Simulation summary

compound; space group; case; experiment; functional; remark; atomic volume [Å^3/atom]
Sc2Ru4BCSi2; Amm2, No. 38; -; -; vdW-DF3-opt2; -; 13.2
K2HfF4Cl2; C2/m, No. 12; -; -; PET-MAD-S 1.6 (machine-learned potential); -; 20.3
RhCu2Al4; Cmmm, No. 65; -; -; LDA; -; 13.9
Ti3Rh; Fm-3m; -; -; LDA; not the ground state; 14.5
CdSb2S4; C2/m, No. 12; -; -; rVV10; -; 25.1
RhSn2; I4/mcm, No. 140; biaxial ε∥ = -1%, (001) plane; unstrained RhSn2 (I4/mcm): volume 19.37 Å³/atom (diffraction); HISS; -; 18.9
wurtzite BP; P63mc; -; BP (F-43m): volume 11.77 Å³/atom (diffraction); LDA; -; 11.3
TeSe3O8; Ama2; -3% uniaxial strain along [010]; -; HSE06+D3(BJ); -; 14.5
LaAg2Au2; Immm, No. 71; -; -; GGA-PBEsol; -; 20.9
ordered In0.25Al0.75As; I-42m, No. 121; -; -; r²SCAN; doubtful: two programs disagree under PBEsol; 24.1
Cu2SO; Fmmm, No. 69; -; -; HSE06; doubtful: it relaxed to a cell whose proportions differ from the given one's by over 8%; 14.8
HfIn5Pt4; C2/m, No. 12; -; -; GGA-PBEsol; -; 19.9